First-principles data

Calculations on Ba1 Ta3 Zn5 (space group #164) with DFT-r2SCAN yield a net magnetic moment of 0.00 μB per atom.
Calculations on NaAlO2 (space group I-42d) with the relaxation of a second structure type (r²SCAN+rVV10) yield a calculated functional's gap in the α-NaFeO2-type form of 5.92 eV.
With r²SCAN+rVV10, we obtain for Al2 Hf1 S5 (space group #12) a volume of 20.5 Å³ per atom.
With DFT-r2SCAN, we obtain for antifluorite dicalcium stannide a volume of 35.8 Å³ per atom.
With r²SCAN+rVV10, we obtain for H6B8O15 (space group Aem2) a volume of 6.9 Å³ per atom.
With DFT-r2SCAN, we obtain for As4 Ba2 Fe3 Ir1 (space group #129) a net magnetic moment of 0.00 μB per atom.
Calculations on Y3ScP4 (space group R3m) with DFT-r2SCAN yield a density of 3.81 g/cm³, an energy above competing phases of 220 meV/atom and a cohesive energy of 5.35 eV/atom.
With DFT-r2SCAN, we obtain for Pt2 Si3 (space group #194) a net magnetic moment of 0.00 μB per atom.
Calculations on VMn2Co3B3 (space group Pmma) with DFT-r2SCAN yield a net magnetic moment of 1.00 μB per atom.
With r²SCAN+rVV10, we obtain for YH2IO6 (space group P21/c) a bulk modulus of 60 GPa.
Calculations on Cu1 O3 W1 (space group #167) with DFT-r2SCAN yield a volume of 10.7 Å³ per atom.
Calculations on TiO (space group P-62m) (no spin) with r²SCAN+U yield a calculated band gap of 0.00 eV.
Calculations on B3 Nb2 Rh2 (space group #8) with DFT-r2SCAN yield a formation energy of -0.66 eV per atom.
Calculations on Sn4 Sr1 (space group #166) (non-spin-polarized) with r²SCAN+rVV10 yield a volume of 33.9 Å³ per atom. In the lab, Sn4 Sr1 (Cmcm) shows a volume of 28.32 Å³/atom (293 K, diffraction).
Calculations on CrHf7N4 (space group Pm) with DFT-PBEsol yield a bulk modulus of 187 GPa.
With DFT-r2SCAN, we obtain for the (131) surface of TaNiB (space group Cmcm) (no spin) a work function of 4.08 eV.
Calculations on NiAs-type cobalt monoselenide with r²SCAN+rVV10 yield a size of the spin polarisation at Fermi level of 8 % and a lead of parallel spins over the best other order of 9.1 meV per magnetic atom.
Calculations on SrCa2LaNiFeNb2O12 (space group Cc) with DFT-r2SCAN yield a volume of 12.2 Å³ per atom.
With r²SCAN+rVV10, we obtain for Ag2 Cu1 O4 P1 (space group #15) a formation energy of -1.30 eV per atom.
With DFT-r2SCAN, we obtain for N4 Sr2 Ti1 Zn2 (space group #2) a density of 4.97 g/cm³, an energy above competing phases of 63 meV/atom and a cohesive energy of 4.27 eV/atom.
With DFT-r2SCAN, we obtain for Ir3 Rh1 S8 Zn2(211) (space group #215) (remark: perhaps lowered by a distortion) a surface energy of 1.26 J/m².
With r²SCAN+rVV10, we obtain for Co2 Sc2 Se5 (space group #2) a formation energy of -1.10 eV per atom.
Calculations on Cu4 Er1 Ge4 Y3 (space group #6) with r²SCAN+rVV10 yield a density of 7.28 g/cm³, an energy above competing phases of 3 meV/atom and a states at Fermi level of 0.19 per eV per atom.
Calculations on Ho2 O12 S3 (space group #60) with r²SCAN+rVV10 yield a formation energy of -2.37 eV per atom.